Relaxed structures from a DFT study of Au on Al's site in Y3Al5O12 (Ia-3d)

They can include metastable forms and reference structures, such as a clean host or a free molecule. Learned potentials proposed many of the starting structures, and made any amorphous part.

A periodic cell (Al19AuO48Y12), relaxed in r2SCAN with forces of up to 0.20 eV/Å left:
80
Lattice="6.0052 6.0052 -6.0052 6.0052 6.0052 6.0052 6.0052 -6.0052 -6.0052" pbc="T T T"
O 11.657 0.655 -10.15
Al 10.498 -0.023 -8.972
Al 9.012 2.993 -9.01
O 13.23 2.368 -8.64
O 9.37 1.206 -8.398
Al 12.02 2.979 -7.516
O 8.434 3.391 -7.198
O 7.789 -0.392 -6.606
O 6.698 -4.161 -6.375
O 11.419 1.764 -6.394
O 12.623 4.198 -6.382
Y 14.934 4.522 -6.067
Al 9.007 -1.525 -6.021
Al 6.012 -0.009 -6.008
Y 9.009 1.481 -6.017
Al 9.156 4.463 -5.975
Au 6.012 5.994 -6.008
Al 12.015 5.995 -6.007
O 6.614 1.777 -5.651
O 10.219 -0.384 -5.426
O 13.728 6.389 -5.32
O 8.249 5.621 -5.084
O 8.409 -2.665 -4.812
O 14.404 2.618 -4.776
O 9.695 3.278 -4.787
Y 6.031 -2.962 -4.487
Al 6.023 2.959 -4.492
Y 12.019 2.966 -4.502
O 6.369 -0.601 -4.22
O 12.37 0.6 -4.22
O 11.614 5.369 -4.232
O 8.617 1.216 -3.631
O 15.393 4.784 -3.617
O 9.452 7.282 -3.518
O 4.796 2.376 -3.373
O 7.226 3.601 -3.396
O 13.223 8.412 -3.359
Y 4.518 0.001 -2.993
Al 7.507 -0.001 -3.003
Y 10.457 -0.021 -3.037
Al 3.008 2.992 -3.004
Al 9.012 2.993 -3.004
Y 7.566 6.01 -2.969
Al 10.516 5.988 -3.006
Y 13.508 5.985 -3.016
Al 9.013 9 -3.004
O 4.801 -2.424 -2.65
O 10.798 2.386 -2.612
O 13.23 3.61 -2.634
O 8.572 -1.293 -2.489
O 2.631 1.202 -2.392
O 9.406 4.772 -2.376
O 6.41 0.619 -1.776
O 5.654 5.387 -1.787
O 11.657 6.586 -1.79
Y 6.006 3.021 -1.504
Al 12.003 3.026 -1.516
Y 11.992 8.947 -1.522
O 8.329 2.711 -1.221
O 3.623 3.366 -1.232
O 9.619 8.652 -1.199
O 9.781 0.367 -0.917
O 4.296 -0.401 -0.689
O 7.806 6.372 -0.582
O 11.413 4.211 -0.359
Al 8.869 1.524 -0.033
Y 9.018 4.507 0.008
Al 6.01 5.996 -0.001
Al 9.021 7.513 0.01
Y 3.093 1.464 0.06
O 5.401 1.787 0.374
O 6.606 4.224 0.386
O 11.326 10.144 0.368
O 10.239 6.379 0.595
O 9.591 2.597 1.189
Al 6.005 3.008 1.505
O 8.653 4.783 2.389
O 4.796 3.621 2.631
Al 7.526 6.01 2.963
O 6.364 5.33 4.137

A periodic cell (Al19AuO48Y12, atomic moments summing to 1.9 μB), relaxed in r2SCAN with forces of up to 0.13 eV/Å left:
80
Lattice="6.0052 6.0052 -6.0052 6.0052 6.0052 6.0052 6.0052 -6.0052 -6.0052" pbc="T T T"
O 11.643 0.75 -10.035
Al 9.013 2.993 -9.01
Al 10.494 -0.007 -8.937
O 13.248 2.409 -8.626
O 9.349 1.207 -8.37
Al 12.013 2.989 -7.515
O 8.416 3.381 -7.213
O 7.787 -0.402 -6.613
O 6.769 -4.037 -6.377
O 11.41 1.767 -6.4
O 12.611 4.202 -6.375
Al 9.009 -1.516 -6.009
Al 6.01 -0.009 -6.007
Y 8.998 1.487 -6.012
Al 9.085 4.474 -6.003
Y 14.967 4.48 -6.036
Au 6.011 5.996 -6.006
Al 12.015 5.996 -6.007
O 6.643 1.75 -5.64
O 10.222 -0.377 -5.411
O 13.775 6.365 -5.373
O 7.987 5.626 -5.249
O 8.428 -2.627 -4.775
O 14.415 2.621 -4.787
O 9.653 3.329 -4.79
Y 6.035 -2.965 -4.49
Al 6.007 2.922 -4.487
Y 12.01 2.978 -4.513
O 6.379 -0.606 -4.215
O 12.382 0.624 -4.247
O 11.624 5.39 -4.232
O 8.639 1.21 -3.609
O 15.406 4.79 -3.603
O 9.398 7.229 -3.586
O 7.215 3.588 -3.392
O 13.235 8.394 -3.376
O 4.794 2.354 -3.342
Y 10.498 -0.036 -3.052
Y 4.517 -0.003 -2.99
Al 7.515 -0.007 -2.999
Al 3.007 2.993 -3.005
Al 9.012 2.993 -3.005
Y 7.525 6.024 -2.957
Al 10.511 5.993 -3.01
Y 13.51 5.99 -3.019
Al 9.013 8.998 -3.004
O 13.231 3.633 -2.667
O 4.79 -2.407 -2.632
O 10.809 2.4 -2.617
O 8.627 -1.242 -2.422
O 2.62 1.197 -2.407
O 9.385 4.777 -2.4
O 6.401 0.597 -1.777
O 5.643 5.362 -1.761
O 11.647 6.592 -1.794
Y 6.014 3.009 -1.498
Al 12.018 3.066 -1.522
Y 11.99 8.952 -1.517
O 8.372 2.659 -1.218
O 3.611 3.365 -1.222
O 9.598 8.614 -1.233
O 10.037 0.362 -0.759
O 4.25 -0.378 -0.636
O 7.803 6.364 -0.598
O 11.383 4.237 -0.369
Y 3.058 1.507 0.027
Al 8.939 1.514 -0.006
Y 9.027 4.501 0.004
Al 6.01 5.996 -0.002
Al 9.017 7.502 0.001
O 5.414 1.785 0.367
O 6.615 4.22 0.391
O 11.255 10.025 0.368
O 10.239 6.388 0.604
O 9.609 2.607 1.204
Al 6.013 2.997 1.506
O 8.676 4.781 2.363
O 4.779 3.578 2.618
Al 7.53 5.994 2.929
O 6.381 5.238 4.027

A periodic cell (Al19AuO48Y12, charge +2), relaxed in r2SCAN with forces of up to 0.11 eV/Å left:
80
Lattice="6.0052 6.0052 -6.0052 6.0052 6.0052 6.0052 6.0052 -6.0052 -6.0052" pbc="T T T"
O 11.657 0.647 -10.168
Al 10.475 -0.028 -8.97
O 13.223 2.398 -8.635
O 9.375 1.22 -8.411
Al 11.998 2.995 -7.505
O 8.378 3.38 -7.236
O 7.783 -0.359 -6.627
O 6.644 -4.147 -6.363
O 11.395 1.784 -6.378
O 12.606 4.217 -6.382
Al 8.992 -1.488 -6.024
Al 12.007 0.005 -6.014
Y 9 1.503 -6.024
Al 9.051 4.479 -6.046
Y 14.905 4.465 -6.031
O 6.6 1.786 -5.649
O 10.215 -0.365 -5.416
O 7.853 5.661 -5.375
O 13.787 6.374 -5.416
O 8.398 -2.618 -4.799
O 14.393 2.621 -4.794
O 9.611 3.379 -4.798
Y 6.022 -2.892 -4.468
Al 6.036 2.962 -4.482
Y 11.995 3.001 -4.517
O 6.374 -0.592 -4.222
O 12.37 0.603 -4.233
O 11.644 5.398 -4.233
O 8.622 1.222 -3.627
O 15.384 4.787 -3.641
O 9.384 7.223 -3.618
O 4.788 2.401 -3.381
O 7.226 3.637 -3.384
O 13.226 8.397 -3.396
Y 10.465 -0.016 -3.117
Al 9.005 -2.998 -3.011
Y 4.506 0.017 -3.005
Al 7.496 0.014 -2.999
Al 9.006 3.007 -3.011
Al 15.01 3.007 -3.011
Al 10.516 6 -3.023
Y 13.506 5.998 -3.018
Y 7.545 6.028 -2.905
O 4.784 -2.382 -2.625
O 10.786 2.377 -2.635
O 13.223 3.614 -2.642
O 8.626 -1.21 -2.403
O 2.625 1.226 -2.382
O 9.39 4.791 -2.394
O 6.368 0.617 -1.788
O 5.638 5.412 -1.79
O 11.637 6.607 -1.8
Y 11.989 8.908 -1.55
Y 6.014 3.013 -1.506
Al 11.977 3.054 -1.539
O 8.399 2.637 -1.223
O 3.616 3.392 -1.228
O 9.612 8.632 -1.222
O 4.222 -0.359 -0.605
O 10.153 0.352 -0.644
O 7.795 6.379 -0.606
O 11.412 4.23 -0.372
Al 6.003 0.005 -0.008
Au 12.009 0.005 -0.01
Y 3.106 1.549 0.01
Al 8.958 1.536 0.025
Y 9.011 4.511 0.003
Al 12.008 6.011 -0.008
Al 9.017 7.501 0.001
O 11.37 10.166 0.343
O 5.405 1.797 0.362
O 6.614 4.231 0.356
O 10.228 6.374 0.604
O 9.636 2.633 1.214
Al 6.012 3.02 1.484
O 8.637 4.795 2.387
O 4.787 3.613 2.615
Al 7.534 6.041 2.946
Al 9.006 3.007 2.994
O 6.358 5.359 4.144

A periodic cell (Al19AuO48Y12, charge -2), relaxed in r2SCAN with forces of up to 0.25 eV/Å left:
80
Lattice="6.0052 6.0052 -6.0052 6.0052 6.0052 6.0052 6.0052 -6.0052 -6.0052" pbc="T T T"
O 11.618 0.817 -9.947
Al 10.495 0.012 -8.924
O 13.251 2.416 -8.622
O 9.318 1.198 -8.341
Al 12.01 2.987 -7.526
O 8.434 3.376 -7.219
O 7.775 -0.417 -6.6
O 7.133 -3.682 -6.399
O 11.401 1.766 -6.413
O 12.602 4.192 -6.371
Al 9.003 -1.535 -6.004
Al 6.001 0 -5.999
Y 8.984 1.49 -6.004
Al 9.047 4.499 -6.001
Y 15.044 4.463 -5.986
Al 12.018 5.976 -6.008
O 6.652 1.755 -5.631
O 10.22 -0.374 -5.428
O 8.01 5.66 -5.255
O 13.751 6.344 -5.328
O 14.409 2.61 -4.777
O 9.631 3.326 -4.811
O 8.5 -2.594 -4.715
Y 6.041 -3.012 -4.503
Al 5.972 2.955 -4.506
Y 11.998 2.982 -4.518
O 12.375 0.652 -4.259
O 6.371 -0.596 -4.212
O 11.589 5.399 -4.23
O 8.655 1.2 -3.609
O 15.4 4.794 -3.569
O 9.392 7.23 -3.561
O 7.206 3.568 -3.397
O 13.228 8.387 -3.358
O 4.795 2.346 -3.329
Y 10.511 -0.11 -3.063
Y 7.475 6.004 -3.085
Y 4.508 -0.007 -2.992
Al 7.527 -0.016 -2.999
Al 3.002 2.984 -2.988
Al 9.006 3.001 -3.016
Al 10.489 5.991 -2.986
Y 13.496 6.004 -3.015
Al 9.005 8.995 -2.981
Al 15.006 8.996 -3.005
O 10.801 2.505 -2.653
O 13.228 3.675 -2.721
O 4.789 -2.412 -2.649
O 8.604 -1.271 -2.43
O 2.617 1.184 -2.438
O 9.351 4.783 -2.401
O 6.412 0.589 -1.774
O 5.641 5.333 -1.756
O 11.641 6.58 -1.785
Y 6.003 3.018 -1.5
Al 12.04 3.126 -1.534
Y 11.986 9.045 -1.467
O 8.34 2.675 -1.219
O 3.635 3.362 -1.217
O 9.576 8.608 -1.224
O 9.808 0.302 -0.882
O 4.265 -0.394 -0.658
O 7.792 6.361 -0.59
Au 11.756 0.797 -0.435
O 11.336 4.25 -0.362
Al 8.875 1.504 -0.017
Y 9.02 4.506 -0.011
Al 6.011 5.999 -0.015
Al 9.001 7.498 0.002
Y 3.102 1.481 0.09
O 5.441 1.779 0.372
O 6.602 4.22 0.41
O 11.224 10.03 0.376
O 10.233 6.399 0.606
O 9.536 2.597 1.201
Al 6.014 2.993 1.528
O 8.701 4.781 2.333
O 4.768 3.544 2.629
Al 7.524 5.971 2.91
O 6.398 5.126 3.907

A periodic cell (Al19AuO48Y12, charge -1, atomic moments summing to 1 μB), relaxed in r2SCAN with forces of up to 0.12 eV/Å left:
80
Lattice="6.0052 6.0052 -6.0052 6.0052 6.0052 6.0052 6.0052 -6.0052 -6.0052" pbc="T T T"
O 11.638 0.765 -10.009
Al 9.013 2.996 -9.009
Al 10.494 0.003 -8.928
O 13.246 2.401 -8.629
O 9.337 1.209 -8.361
Al 12.023 2.988 -7.516
O 8.447 3.39 -7.193
O 7.785 -0.405 -6.603
O 6.788 -4.025 -6.388
O 11.418 1.765 -6.404
O 12.621 4.202 -6.374
Y 14.98 4.523 -6.052
Al 9.009 -1.525 -6.008
Al 6.01 -0.009 -6.005
Y 8.996 1.478 -6.004
Al 9.156 4.465 -5.973
Au 6.012 5.998 -6.003
Al 12.015 5.998 -6.005
O 6.644 1.754 -5.645
O 10.22 -0.377 -5.417
O 13.734 6.382 -5.317
O 8.237 5.61 -5.085
O 8.432 -2.65 -4.788
O 14.414 2.631 -4.779
O 9.703 3.275 -4.789
Y 6.041 -2.985 -4.502
Al 6.002 2.92 -4.486
Y 12.025 2.97 -4.505
O 6.372 -0.595 -4.211
O 12.381 0.634 -4.245
O 11.605 5.383 -4.232
O 8.636 1.215 -3.617
O 15.402 4.799 -3.59
O 9.426 7.268 -3.53
O 7.214 3.581 -3.396
O 13.229 8.41 -3.359
O 4.796 2.345 -3.335
Y 4.517 -0.006 -2.989
Al 7.523 -0.005 -3
Y 10.493 -0.032 -3.019
Al 3.009 2.995 -3.001
Al 9.013 2.995 -3.002
Y 7.54 6.02 -2.983
Al 10.503 5.995 -3.004
Y 13.503 5.995 -3.015
Al 9.013 9 -3.003
O 13.231 3.645 -2.668
O 4.799 -2.423 -2.645
O 10.812 2.408 -2.608
O 8.601 -1.278 -2.475
O 2.623 1.194 -2.415
O 9.393 4.774 -2.387
O 6.42 0.606 -1.773
O 5.646 5.357 -1.759
O 11.653 6.586 -1.791
Y 6.002 3.021 -1.498
Al 12.025 3.069 -1.518
Y 11.988 8.978 -1.505
O 8.323 2.713 -1.216
O 3.612 3.364 -1.224
O 9.594 8.642 -1.217
O 9.79 0.38 -0.92
O 4.292 -0.393 -0.688
O 7.807 6.37 -0.587
O 11.379 4.235 -0.361
Y 3.048 1.469 0.046
Al 8.87 1.524 -0.032
Y 9.028 4.511 -0.001
Al 6.011 5.997 0.001
Al 9.016 7.519 0.004
O 5.406 1.79 0.371
O 6.607 4.224 0.401
O 11.239 10.014 0.384
O 10.24 6.398 0.598
O 9.58 2.597 1.189
Al 6.004 3.002 1.515
O 8.689 4.782 2.354
O 4.779 3.59 2.626
Al 7.533 5.988 2.925
O 6.389 5.227 4.007

A periodic cell (Al19AuO48Y12, charge +1, atomic moments summing to 0.9 μB), relaxed in r2SCAN with forces of up to 0.14 eV/Å left:
80
Lattice="6.0052 6.0052 -6.0052 6.0052 6.0052 6.0052 6.0052 -6.0052 -6.0052" pbc="T T T"
O 11.651 0.77 -9.997
Al 10.484 0.001 -8.921
O 13.257 2.434 -8.604
O 9.341 1.218 -8.366
Al 12.006 3.001 -7.501
O 8.393 3.385 -7.226
O 7.784 -0.375 -6.612
O 6.665 -4.142 -6.365
O 11.397 1.78 -6.39
O 12.61 4.216 -6.369
Au 6.006 -6.004 -6.003
Al 8.996 -1.5 -6.01
Al 6.007 0 -6.007
Y 8.994 1.503 -6.013
Al 9.051 4.482 -6.028
Y 14.938 4.477 -6.024
O 6.611 1.783 -5.647
O 10.216 -0.371 -5.405
O 13.792 6.369 -5.403
O 7.866 5.645 -5.339
O 8.395 -2.629 -4.792
O 14.412 2.631 -4.792
O 9.623 3.371 -4.791
Y 6.022 -2.938 -4.46
Al 6.028 2.96 -4.483
Y 12.002 2.991 -4.511
O 12.387 0.638 -4.26
O 6.379 -0.592 -4.214
O 11.639 5.4 -4.228
O 8.631 1.223 -3.618
O 15.402 4.798 -3.609
O 9.375 7.214 -3.61
O 4.792 2.391 -3.368
O 7.223 3.624 -3.38
O 13.231 8.395 -3.39
Y 10.498 -0.033 -3.098
Al 3.004 -3.002 -3.004
Y 4.512 0.01 -2.999
Al 7.51 0.01 -2.995
Al 3.004 3.003 -3.005
Al 9.009 3.003 -3.004
Al 10.509 5.996 -3.014
Y 13.509 5.996 -3.01
Y 7.518 6.04 -2.912
O 4.787 -2.389 -2.618
O 10.796 2.383 -2.629
O 13.227 3.615 -2.642
O 8.643 -1.208 -2.399
O 2.616 1.207 -2.4
O 9.388 4.783 -2.391
O 6.381 0.606 -1.781
O 11.64 6.597 -1.795
O 5.631 5.367 -1.749
Y 6.016 3.014 -1.499
Al 11.991 3.046 -1.527
Y 11.997 8.944 -1.546
O 8.396 2.635 -1.217
O 3.606 3.374 -1.217
O 9.623 8.634 -1.217
O 10.152 0.361 -0.67
O 4.226 -0.363 -0.605
O 7.803 6.376 -0.603
O 11.408 4.222 -0.362
Al 6.007 0 -0.002
Y 3.08 1.529 0.016
Al 8.968 1.524 0.019
Y 9.025 4.503 0.005
Al 6.006 6.006 -0.002
Al 9.023 7.505 0.001
O 5.409 1.79 0.36
O 6.622 4.226 0.382
O 11.353 10.149 0.356
O 10.235 6.38 0.603
O 9.625 2.621 1.217
Al 6.012 3.005 1.492
O 8.677 4.788 2.359
O 4.762 3.572 2.596
Al 7.533 6.005 2.913
Al 3.004 3.003 3.001
O 6.367 5.236 3.989

A periodic cell (Al19AuO48Y12), relaxed in r2SCAN with forces of up to 0.48 eV/Å left:
80
Lattice="6.0052 6.0052 -6.0052 6.0052 6.0052 6.0052 6.0052 -6.0052 -6.0052" pbc="T T T"
O 11.634 0.591 -10.223
Al 10.494 0.002 -9.011
O 13.147 2.463 -8.638
O 9.386 1.228 -8.409
Al 11.946 2.999 -7.512
O 8.41 3.376 -7.23
O 7.842 -0.374 -6.583
O 12.683 4.177 -6.455
O 6.584 -4.209 -6.362
O 11.407 1.767 -6.375
Al 12.106 5.897 -6.076
Al 9.05 -1.497 -5.997
Al 6.041 0.048 -5.999
Y 9.009 1.505 -6.01
Al 9.023 4.505 -6.025
Y 15.027 4.524 -5.97
O 6.677 1.82 -5.542
O 13.817 6.428 -5.487
O 10.241 -0.362 -5.376
O 7.78 5.611 -5.431
O 8.342 -2.559 -4.805
O 14.428 2.614 -4.779
O 9.642 3.371 -4.821
Y 6 -2.982 -4.496
Y 12.11 2.896 -4.503
Al 6.009 3.034 -4.487
O 11.988 5.102 -4.326
O 6.362 -0.562 -4.19
O 12.397 0.549 -4.231
Au 10.473 6.202 -3.724
O 8.663 1.253 -3.596
O 15.381 4.781 -3.589
O 8.981 7.413 -3.645
O 4.803 2.412 -3.354
O 13.246 8.44 -3.368
O 7.218 3.64 -3.344
Al 9.066 3.038 -3.054
Al 8.915 -2.889 -2.968
Y 4.495 0.01 -3.008
Y 10.517 0.005 -2.989
Al 7.507 0.064 -3.008
Al 3.025 3.002 -2.986
Y 7.469 5.998 -2.971
Y 13.485 6.015 -2.905
O 10.836 2.407 -2.654
O 4.751 -2.373 -2.639
O 13.295 3.561 -2.562
O 9.424 4.865 -2.527
O 8.623 -1.146 -2.386
O 2.635 1.203 -2.393
O 6.373 0.677 -1.765
O 5.61 5.388 -1.778
O 11.843 6.757 -1.682
Y 6.051 3.013 -1.532
Al 12.015 3.031 -1.496
Y 12.006 8.952 -1.471
O 8.475 2.717 -1.252
O 3.695 3.328 -1.158
O 9.555 8.679 -1.22
O 4.251 -0.379 -0.632
O 10.242 0.381 -0.618
O 7.787 6.336 -0.593
O 11.413 4.25 -0.366
Y 2.868 1.517 -0.035
Al 9.043 1.538 -0.04
Y 9.086 4.54 -0.005
Al 5.988 5.972 0.002
Al 9.007 7.51 -0.029
Al 12.002 12.001 -0.004
O 6.538 4.114 0.356
O 11.387 10.223 0.376
O 10.239 6.413 0.6
O 5.278 1.528 0.761
O 9.627 2.653 1.196
Al 5.975 2.987 1.579
O 8.648 4.802 2.357
O 4.744 3.613 2.662
Al 8.998 3.011 2.993
Al 7.514 5.985 3.004
O 6.378 5.412 4.216

A periodic cell (Al19AuO48Y12, charge +2, atomic moments summing to 1.8 μB), relaxed in r2SCAN with forces of up to 0.39 eV/Å left:
80
Lattice="6.0052 6.0052 -6.0052 6.0052 6.0052 6.0052 6.0052 -6.0052 -6.0052" pbc="T T T"
O 11.65 0.605 -10.212
Al 10.51 -0.002 -9.01
Al 9.003 2.999 -9.001
O 13.183 2.457 -8.639
O 9.399 1.216 -8.394
Al 11.961 2.988 -7.5
O 8.408 3.379 -7.219
O 7.789 -0.366 -6.615
O 6.583 -4.208 -6.371
O 11.41 1.747 -6.383
O 12.66 4.175 -6.417
Al 12.097 5.902 -6.075
Al 9.023 -1.495 -6.015
Y 9.016 1.502 -6.011
Al 9.016 4.5 -6.011
Y 15.032 4.513 -5.976
Al 18.002 6.01 -5.999
Al 6.003 -0.015 -5.945
O 6.608 1.784 -5.653
O 13.801 6.414 -5.457
O 10.221 -0.367 -5.397
O 7.792 5.628 -5.402
O 8.361 -2.585 -4.805
O 14.426 2.608 -4.788
O 9.646 3.375 -4.806
Y 5.985 -2.998 -4.503
Y 12.107 2.852 -4.515
Al 6.004 3.003 -4.515
O 11.94 5.107 -4.258
O 6.357 -0.579 -4.175
O 12.387 0.533 -4.236
O 8.635 1.239 -3.62
O 15.392 4.782 -3.599
Au 10.469 6.18 -3.625
O 9.02 7.408 -3.585
O 4.808 2.395 -3.372
O 7.231 3.617 -3.376
O 13.239 8.413 -3.325
Al 9.056 2.991 -3.06
Al 8.935 -2.846 -2.966
Y 4.484 0.002 -2.998
Y 10.506 0.015 -2.99
Al 7.494 0.058 -2.99
Al 3.031 2.993 -3.008
Y 7.438 5.961 -2.975
Y 13.578 6 -2.954
O 10.827 2.398 -2.661
O 4.767 -2.382 -2.625
O 13.285 3.578 -2.577
O 9.458 4.863 -2.487
O 8.618 -1.138 -2.365
O 2.626 1.204 -2.399
O 5.621 5.362 -1.788
O 6.36 0.678 -1.748
O 11.741 6.712 -1.734
Y 6.048 3.013 -1.551
Al 12.001 3.029 -1.503
Y 12.021 9.091 -1.477
O 8.471 2.711 -1.256
O 3.678 3.334 -1.179
O 9.579 8.662 -1.227
O 4.245 -0.364 -0.573
O 10.236 0.379 -0.608
O 7.784 6.322 -0.614
O 11.393 4.241 -0.366
Y 2.85 1.518 -0.099
Al 9.031 1.529 -0.032
Al 5.981 5.954 -0.003
Al 9.003 7.496 -0.032
Y 9.037 4.514 0.056
O 6.538 4.09 0.357
O 11.4 10.237 0.389
O 10.222 6.384 0.604
O 5.264 1.485 0.865
O 9.615 2.631 1.216
Al 5.988 2.98 1.593
O 8.64 4.784 2.381
O 4.755 3.627 2.668
Al 7.508 5.981 3.003
O 6.378 5.414 4.228

A periodic cell (Al19AuO48Y12, charge +4, atomic moments summing to 1.8 μB), relaxed in r2SCAN with forces of up to 0.22 eV/Å left:
80
Lattice="6.0052 6.0052 -6.0052 6.0052 6.0052 6.0052 6.0052 -6.0052 -6.0052" pbc="T T T"
Al 11.996 0.02 -11.984
O 11.658 0.631 -10.2
Al 10.5 0.017 -9.015
Al 9.024 3.018 -8.965
O 13.292 2.386 -8.649
O 9.36 1.216 -8.398
Al 12.024 3.013 -7.511
O 8.405 3.389 -7.206
O 7.818 -0.409 -6.464
O 6.587 -4.15 -6.378
O 11.418 1.77 -6.414
O 12.542 4.268 -6.345
Al 11.99 0.003 -6.007
Y 9.039 1.492 -6.034
Al 9.02 4.537 -6.009
Y 15.011 4.509 -5.987
Al 9.05 -1.526 -5.937
Al 6.155 0.133 -5.838
O 6.67 1.849 -5.551
O 10.259 -0.379 -5.372
O 13.735 6.392 -5.409
O 7.848 5.714 -5.324
O 14.396 2.646 -4.832
O 9.648 3.423 -4.78
O 8.511 -2.76 -4.728
Y 6.026 -3.019 -4.476
Y 12.032 2.871 -4.546
Al 5.946 3.04 -4.504
O 11.436 5.631 -4.403
O 6.369 -0.658 -4.201
O 12.391 0.606 -4.222
O 10.376 6.268 -3.868
O 8.651 1.171 -3.686
O 15.372 4.834 -3.648
O 4.725 2.424 -3.394
O 7.17 3.584 -3.387
O 13.239 8.437 -3.413
Al 8.927 2.863 -3.132
Al 14.985 3.059 -3.053
Y 4.476 0.042 -3.041
Al 7.502 0.029 -3.037
Y 10.532 0.019 -2.988
Y 7.431 5.951 -2.962
Y 13.567 6.078 -3.042
Al 8.976 -2.783 -2.92
O 10.763 2.371 -2.664
O 13.155 3.696 -2.721
O 4.811 -2.413 -2.645
O 2.582 1.286 -2.432
O 8.615 -1.135 -2.339
O 8.994 4.426 -2.162
Au 10.581 5.484 -2.031
O 6.384 0.702 -1.871
O 5.628 5.408 -1.806
Al 12.012 2.97 -1.582
O 11.966 6.75 -1.641
Y 5.897 3.079 -1.535
Y 12.069 9.08 -1.495
O 3.556 3.432 -1.257
O 9.603 8.59 -1.285
O 8.323 2.503 -1.243
O 4.195 -0.328 -0.709
O 10.224 0.377 -0.569
O 7.784 6.375 -0.603
O 11.295 4.317 -0.548
Al 5.997 0.094 -0.213
Y 2.96 1.521 -0.195
Al 9.013 7.506 -0.02
Al 9.036 1.481 0.065
Y 8.802 4.51 0.238
O 5.348 1.826 0.297
O 6.577 4.225 0.379
O 11.389 10.255 0.36
O 10.248 6.379 0.601
O 9.637 2.653 1.224
Al 5.963 2.986 1.492
O 8.627 4.814 2.457
O 4.764 3.578 2.655
Al 7.49 6.034 3.029
O 6.388 5.447 4.258

A periodic cell (Al19AuO48Y12, charge -2), relaxed in r2SCAN with forces of up to 0.13 eV/Å left:
80
Lattice="6.0052 6.0052 -6.0052 6.0052 6.0052 6.0052 6.0052 -6.0052 -6.0052" pbc="T T T"
O 11.644 0.579 -10.226
Al 10.508 0.007 -9.007
O 13.147 2.485 -8.63
O 9.385 1.233 -8.42
Al 11.95 3.019 -7.512
O 8.423 3.377 -7.207
O 7.851 -0.358 -6.587
O 12.697 4.197 -6.482
O 6.608 -4.216 -6.359
O 11.378 1.805 -6.367
Al 9.049 -1.479 -6.01
Al 6.04 0.029 -5.996
Al 12.013 0.009 -6
Y 8.997 1.522 -5.994
Al 9.044 4.513 -5.982
Y 15.01 4.511 -5.975
Al 6.021 5.992 -6.004
O 6.665 1.804 -5.538
O 10.25 -0.348 -5.386
O 7.786 5.613 -5.445
O 13.86 6.385 -5.439
O 8.344 -2.507 -4.804
O 14.428 2.632 -4.778
O 9.617 3.373 -4.762
Y 6.016 -3.004 -4.497
Al 5.977 3.01 -4.495
Y 12.056 2.974 -4.503
O 12.028 5.147 -4.383
O 6.367 -0.589 -4.215
O 12.392 0.596 -4.208
O 8.975 7.445 -3.712
O 8.663 1.219 -3.612
O 15.389 4.782 -3.58
Au 10.493 6.168 -3.579
O 4.774 2.397 -3.357
O 7.182 3.587 -3.383
O 13.247 8.446 -3.399
Al 8.924 -2.907 -2.997
Y 4.5 0.003 -3.008
Al 7.514 0.022 -3.026
Y 10.527 0.012 -2.994
Al 3.008 3.002 -2.973
Al 8.983 3.002 -2.967
Y 7.552 5.972 -2.958
Y 13.46 6.022 -2.948
O 4.751 -2.375 -2.647
O 10.805 2.398 -2.616
O 13.263 3.564 -2.579
O 8.656 -1.162 -2.395
O 2.638 1.209 -2.388
O 9.126 4.654 -2.202
O 6.379 0.606 -1.822
O 5.623 5.417 -1.772
O 11.871 6.765 -1.648
Y 6.032 3.011 -1.505
Al 12.014 3.014 -1.485
Y 12 8.939 -1.504
O 8.358 2.528 -1.206
O 3.643 3.363 -1.187
O 9.578 8.665 -1.233
O 4.262 -0.392 -0.641
O 10.26 0.361 -0.607
O 7.766 6.421 -0.573
O 11.435 4.241 -0.363
Al 6.094 -0.034 -0.066
Y 9.02 4.509 -0.053
Al 9.055 1.497 0.002
Al 9.016 7.519 -0.016
Y 3.008 1.505 0.051
O 5.468 1.787 0.313
O 6.603 4.228 0.366
O 11.384 10.204 0.358
O 10.229 6.397 0.6
O 9.642 2.649 1.197
Al 6.003 2.994 1.491
O 8.638 4.801 2.406
O 4.768 3.601 2.609
Al 9.002 3.018 2.995
Al 7.513 6.002 3.015
O 6.373 5.407 4.213
